According to PBEsol, Mn2ScSi2 [I4/mmm] has an electronic density of states near the Fermi level (within about 0.2 eV) of 0.578 states/eV per atom, a spin polarisation in the vicinity of the Fermi level of 11.81 %, a shear modulus (VRH average) of 52.96 GPa, a VRH Young's modulus of 142.4 GPa, a C11 of 177.9 GPa and a C12 of 160.9 GPa.
At the HSE06 level, HgCu2GeS2Te2 [C2] (-2% biaxial strain in the (010) plane) shows a cell volume per atom of 24 Å^3/atom.
According to PBEsol+D3(BJ), CaMgAgAuCd [C2221] has an electronic density of states near the Fermi level (within about 0.2 eV) of 0.484 states/eV per atom.
According to PET-OMat-S (machine-learned potential), Pt2RhSc [P4/mmm] (+1% uniaxial strain along [100]) has a lowest zone-center optical phonon frequency (negative if imaginary) of 117.1 1/cm.
According to rVV10, ordered PtS1.5Se0.5 [Pm] has a lowest zone-center optical phonon frequency (negative if imaginary) of 103.9 1/cm.
According to r2SCAN, AlTlSb2 [I-42d] (on the lattice of AlTlBi2) has a mean nearest-neighbour (NN) spacing of 2.819 Å and a ⟨d⟩ from the Sb site to its 4 NNs of 2.875 Å.
According to PBEsol, MgAgCaSi2 [I-4m2] has an electronic density of states near the Fermi level (within about 0.2 eV) of 0.191 states/eV per atom.
According to r2SCAN, AuAg3Te2 [R32] (remark: without LO-TO splitting) has a highest optical phonon frequency at Γ of 196 1/cm.
According to r2SCAN-L, Ag4HfY [Cmmm] has an electronic density of states near the Fermi level (within about 0.2 eV) of 0.365 states/eV per atom.
Experimentally, unstrained SrAl4O7 (C2/c) has a volume of 13.03 Å³/atom (diffraction). According to PBEsol, SrAl4O7 [C2/c] (-1% biaxial strain in the (001) plane) has a cell volume per atom of 13 Å^3/atom.
At the PBEsol level, PbWF6 [Fm-3m] shows a shear modulus (VRH average) of 11.79 GPa, a VRH Young's modulus of 32.86 GPa, a C11 of 118.8 GPa, a C12 of 17.48 GPa, a C44 of 1.48 GPa and a Poisson's ratio (Voigt–Reuss–Hill average) of 0.393.
According to r2SCAN, NbPdAl [P63/mmc] (on the lattice of NbPdGa) has an electronic density of states near the Fermi level (within about 0.2 eV) of 0.640 states/eV per atom, a free-carrier plasma energy averaged over all directions of 4.907 eV, an ab-plane unscreened plasma frequency of 3.541 eV, a free-carrier plasma energy in the c direction of 6.867 eV, an orientation-averaged ρλ product of 9.984 10⁻¹⁶ Ω m² and a basal-plane ρλ of 17.36 10⁻¹⁶ Ω m².